Simulation summary

tetragonal BaAg₂SiS₄ (space group I-42m); PET-OMat-S+D3(BJ) (machine-learned potential); volume per atom: 22.4 Å^3/atom
tetragonal ScPd₂Cu (space group P4/mmm); HSE06; volume per atom: 15.1 Å^3/atom
monoclinic YSc₃Al₂N₆ (space group P2/m); PBEsol; volume per atom: 10.9 Å^3/atom
monoclinic ordered GaAs₀.₅Sb₀.₅ (space group Cm); PBEsol; volume per atom: 25.5 Å^3/atom
orthorhombic ordered In₀.₆Ga₀.₄P₀.₆As₀.₄ (space group Imm2); HSE06; volume per atom: 24.5 Å^3/atom
rhombohedral cadmium sulfide (space group R3m); rev-vdW-DF2; volume per atom: 26.0 Å^3/atom [measured: CdS (F-43m): volume = 24.81 Å³/atom (diffraction)]
tetragonal zirconium monotelluride (space group P4/nmm), +1.2% equibiaxial strain in (001); HSE06+D3(BJ); volume per atom: 23.0 Å^3/atom [measured: unstrained ZrTe (P-6m2): volume = 23.68 Å³/atom (diffraction)]
TiCoZn (space group Cmcm); r²SCAN; volume per atom: 13.2 Å^3/atom